First-principles data

CsLiRuF6 (P312) | r2SCAN | DOS effective mass md* of the conduction band: 25 m0 | electron effective density of states (Nc) at 300 K: 3.2e+21 cm^-3 | separation between the lowest conduction band and the next one of the same spin: 0.00 eV | energy offset to the CBM of the other spin channel: 1.77 eV | hole DOS effective mass: 20 m0 | hole effective density of states (Nv) at 300 K: 2.2e+21 cm^-3
TbErNCl3 (C2/m) | r2SCAN+rVV10 | hole eff. mass (b direction): 0.78 m0
triclinic C14H13NO6Zn (P-1) | r2SCAN+rVV10 | volume: 9.3 Å³ per atom
tetragonal Sc-Co-Ga compound ScCo4Ga3 (P4/mmm) | r2SCAN | elastic modulus c11: 285 GPa | elastic modulus c12: 47.6 GPa | elastic modulus c13: 101 GPa | elastic modulus c33: 274 GPa | elastic modulus c44: 103 GPa | elastic modulus c66: 61.2 GPa
hexagonal ZrP (P63/mmc) | r2SCAN | K0: 142 GPa
orthorhombic Sr-Pd-Zn-Ga compound Sr2PdZnGa2 (Ibam) | r2SCAN | average volume of strontium atoms by Bader partitioning: 22.4 Å³ | average volume of palladium atoms by Bader partitioning: 22.7 Å³ | average volume of zinc atoms by Bader partitioning: 18.9 Å³ | average volume of gallium atoms by Bader partitioning: 30.1 Å³
tetragonal CaNiRhAs2 (calcium nickel rhodium arsenide) (P4/nmm) | r2SCAN | elastic modulus c11: 158 GPa | elastic modulus c12: 96.3 GPa | elastic modulus c13: 98.8 GPa | elastic modulus c33: 190 GPa | elastic modulus c44: 52.2 GPa | elastic modulus c66: 52.5 GPa
monoclinic CeK3Sb2Te6 (C2/m) | r2SCAN+rVV10 | electron effective mass me* along the b direction: 3.2 m0 | conduction-band effective mass along a: 3.3 m0
tetragonal V-Mo-Al compound V5Mo4Al (P4/mmm) | r2SCAN | R(450 nm): 55 % | R(550 nm): 59 % | R(633 nm): 59 % | R(650 nm): 60 %
orthorhombic Tm-Pt-Ga compound TmPtGa (Pnma) | r2SCAN | nearest-neighbour bond length d(Pt–Ga): 2.57 Å | nearest-neighbour bond length d(Tm–Pt): 2.86 Å
trigonal LiTlReCl6 (lithium thallium rhenium chloride) (P-31c) | r2SCAN+rVV10 | average volume of lithium atoms by Bader partitioning: 3.5 Å³ | average volume of thallium atoms by Bader partitioning: 32.8 Å³ | average volume of rhenium atoms by Bader partitioning: 13.4 Å³ | average volume of chlorine atoms by Bader partitioning: 30.5 Å³
rhombohedral Ca-Pt-Ag-Au compound Ca4Pt2AgAu (R-3m) | r2SCAN | lightness (L*): 81 | redness (a*): 1 | CIELAB b* (+ yellow, − blue): 8 | CIELAB chroma C*: 8
monoclinic CsLiCoBr4 (cesium lithium cobalt bromide) (P2_1/m) | HSE06 | magnitude of the largest Co magnetic moment within atomic spheres: 2.60 μ_B
tetragonal CrMn2ZnN (chromium manganese zinc nitride) (P4/mmm) | r2SCAN | ratio of absorption cross-section to particle volume for a small sphere suspended in water at wavelengths of 400 to 700 nm: 16 μm²/μm³ | ratio of absorption cross-section to particle volume for a small sphere suspended in water at wavelengths of 700 to 1350 nm: 4.8 μm²/μm³
orthorhombic Y-Pd-Au compound Y2Pd5Au (Pbam) | r2SCAN | volume: 17.4 Å³ per atom
tetragonal CaSF (I4/mmm) | r2SCAN shifted to the HSE06 gap | refractive index perpendicular to the c axis at 589 nm: 1.88 | RI at 589 nm (along c): 2.06
CuGaSeS (I212121) | r2SCAN | band-gap shift per unit pressure: 64.4 meV/GPa | theoretical hydrostatic deformation potential of the gap (dE_g/dlnV): -4.97 eV | theoretical logarithmic volume derivative of the minimum direct bandgap: -4.97 eV | bulk modulus of elasticity: 77.3 GPa
monoclinic Ni2TaSe2S (P2_1/m) | r2SCAN+rVV10 | unscreened plasma frequency: 1.70 eV | square root of the mean-square Fermi velocity: 1.81 ×10⁵ m/s | interconnect figure of merit ρλ: 34.4 ×10⁻¹⁶ Ω m² | minimum plasma frequency: 0.96 eV | highest plasma frequency ωp in any direction: 2.43 eV | ρλ product along the best axis: 18.2 ×10⁻¹⁶ Ω m²
rhombohedral Sr6CdHfB6O18 (R-3) | r2SCAN | elastic modulus c11: 120 GPa | elastic modulus c12: 42.6 GPa | elastic modulus c13: 56.5 GPa | elastic modulus c33: 174 GPa | elastic modulus c44: 47.1 GPa | elastic modulus c14: -1.4 GPa
cubic Y-Ti-Al compound YTi2Al20 (Fd-3m) | r2SCAN | average volume of yttrium atoms by Bader partitioning: 15.8 Å³ | average volume of titanium atoms by Bader partitioning: 11.4 Å³ | average volume of aluminum atoms by Bader partitioning: 17.4 Å³
orthorhombic Rb2CaCdP2 (rubidium calcium cadmium phosphide) (Ibam) | r2SCAN+rVV10 | average net Bader charge per Rb atom: 0.73 e | average net Bader charge per Ca atom: 1.36 e | average net Bader charge per Cd atom: 0.45 e | average net Bader charge per P atom: -1.64 e
orthorhombic CsLiTiSe3 (cesium lithium titanium selenide) (Cmcm) | r2SCAN+rVV10 | DOS effective mass md* of the conduction band: 1.4 m0 | electron effective density of states (Nc) at 300 K: 4.1e+19 cm^-3 | CB1–CB2 separation: 0.64 eV | valence-band hole effective mass: 0.80 m0 | hole DOS effective mass: 2.3 m0 | hole effective density of states (Nv) at 300 K: 8.6e+19 cm^-3
rhombohedral Cs2Rb2BeAs2 (cesium rubidium beryllium arsenide) (R-3m) | HSE06 | theoretical smallest direct gap: 1.63 eV | theoretical SOC-corrected band gap: 1.42 eV
rhombohedral Sr-Au compound Sr3Au2 (R-3) | r2SCAN | volume: 33.3 Å³ per atom; vs measured: volume 32.59 Å³/atom (diffraction)